Task: estimate the r2SCAN result for wurtzite gallium nitride (P6_3mc).
Answer: volume 11.4 Å³ per atom
As measured, it has a volume of 11.52 Å³/atom (diffraction).

Task: estimate the r2SCAN result for monoclinic BaSrLa2I10 (C2).
Answer: volume 40.4 Å³ per atom

Q: What does PET-OMat-S (machine-learned potential) give for Si2CGe (P-4m2)?
A: The volume is 15.3 Å³ per atom.

Q: What does PBEsol give for Cu3Au-type CrPt3 (-0.75% biaxial strain in the (001) plane)?
A: The volume is 14.3 Å³ per atom.
In experiments on unstrained CrPt3 (Pm-3m), the volume is 14.52 Å³/atom (diffraction).

Q: What does SevenNet-l3i5+D3(BJ) (machine-learned potential) give for triclinic Hg3GeO4 (P1)?
A: The volume is 17.7 Å³ per atom.

Q: What does r²SCAN+rVV10 give for LaNiCuGa (R3m) (+3% uniaxial strain along [1-100])?
A: The volume is 18.8 Å³ per atom.

Task: estimate the PBEsol result for orthorhombic In4AlPAs4 (Imm2) (at 4.5 GPa).
Answer: volume 24.8 Å³ per atom

Task: estimate the AM05 result for NiAs-type AlAs (P63/mmc).
Answer: volume 18.0 Å³ per atom
In the lab, AlAs (F-43m) shows a volume of 22.67 Å³/atom (diffraction).